Computed values

| Compound | Space group | System | Theory | Remark | Result | experiment |
|---|---|---|---|---|---|---|
| ferroelectric Sn₂P₂S₆ | - | using the r²SCAN-relaxed structure | r²SCAN0 | it relaxed far from the starting structure | calculated bandgap energy 3.7 eV | - |
| KTaO₃ | Pm-3m | using the r²SCAN-relaxed structure | r²SCAN with independent particles and r²SCAN's gap | - | ε∞ 4.90 | electronic permittivity 4.592 |
| K₂Hg₃Sn₂S₈ | Aea2 | - | HSEsol | - | average volume per atom 27 Å³ per atom | volume 27.20 Å³/atom (293 K, diffraction) |
| AgBiP2Se6 | R-3 | - | rev-vdW-DF2 | - | lattice constant a 6.689 Å; c-axis lattice parameter 39.579 Å | a = 6.644, c = 39.636 Å (powder X-ray diffraction) |
| B2 TmCd | - | - | r2SCAN | - | B0 67 GPa | - |
| Zn₂MoO₄(TeO₃) | P2₁ | using the r²SCAN-relaxed structure | QSGW | - | calculated bandgap energy 6.8 eV | - |
| tetragonal LaC₂ | - | - | PBE0 | - | lattice constant a 3.941 Å; c-axis lattice parameter 6.545 Å | a = 3.93, c = 6.56 Å (C11) |
| gahnite (ZnAl₂O₄) | - | - | r²SCAN+rVV10 | - | B0 216 GPa | bulk modulus 211 GPa (polycrystal) |
| 1T-TiSe2 | P-3m1 | - | vdW-DF3-opt2 | without LO-TO splitting | highest Γ-point phonon frequency 298 cm⁻¹ | - |
| Re₂C | P6₃/mmc | - | r2SCAN | - | G (polycrystalline average) 283 GPa; Young's modulus (isotropic average) 696 GPa; Poisson's ratio of a randomly oriented polycrystal 0.229; elastic tensor component C11 770 GPa; elastic tensor component C12 236 GPa; elastic tensor component C13 214 GPa | - |
| ZnWO4 | P2/c | on the r2SCAN structure | PBEsol-1/2 | - | calculated bandgap energy 4.6 eV | - |
| Li2WO4 | R-3 | - | PBE0 | - | average volume per atom 14 Å³ per atom | volume 13.61 Å³/atom (diffraction) |
| tetragonal Na3SbS4 | P-421c | - | r²SCAN+D4 | - | average volume per atom 23 Å³ per atom | volume 23.39 Å³/atom (diffraction) |
| 1T-CrTe₂ | P-3m1 | - | rev-vdW-DF2 | - | heat of formation -0.2 eV/atom | - |
| alpha-Bi2O3 | P21/c | - | r²SCANh | - | calculated bandgap energy 3.5 eV | band gap 2.8 eV (approximate) |
| Pb7Bi4Se13 | C2/m | - | vdW-DF2 | - | average volume per atom 33 Å³ per atom | volume 28.80 Å³/atom (300 K, diffraction) |
| hexagonal CuSe | - | - | r²SCAN0 | - | heat of formation -0.3 eV/atom | formation enthalpy -39.5 kJ/mol (α, 298 K) |
| AgVO₂(IO₃)₂ | Pccn | - | revPBE+D3 | - | lattice constant a 10.803 Å; cell length b 17.511 Å; c-axis lattice parameter 14.186 Å | - |
| bismuthinite (Bi₂S₃) | - | - | B3LYP | - | calculated bandgap energy 2.5 eV | band gap 1.3 eV (orthorhombic) |
| P-phase NaNbO₃ | - | using the r²SCAN-relaxed structure | HSE06 with spin-orbit coupling | - | calculated min. direct gap 3.85 eV | smallest direct gap 4.45 eV (295 K, spectroscopic ellipsometry) |
| La₂O₂(SO₄) | C2/c | - | HSEsol | - | lattice constant a 14.282 Å; cell length b 4.243 Å; c-axis lattice parameter 8.296 Å; unit cell parameter beta 107.02 degrees | a = 14.349, b = 4.285, c = 8.386 Å (powder, neutron and X-ray diffraction, on the paper's own axes) |
| CaC2-type LuC₂ | I4/mmm | - | BEEF-vdW | - | average volume per atom 13 Å³ per atom | - |
| spinel FeCr₂O₄ | - | - | PET-OMATPES (a learned potential that was trained on r²SCAN), at its own relaxed structure and not DFT's | - | heat of formation -2.2 eV/atom | formation enthalpy -341.9 kcal/mol (298 K) |
| ZnCo2O4 | Fd-3m | - | PBE0 | - | calculated bandgap energy 4.8 eV | ZnCo2O4 (Fd-3m): band gap 1.3 eV (film, x-ray photoemission and absorption with optical spectroscopy) |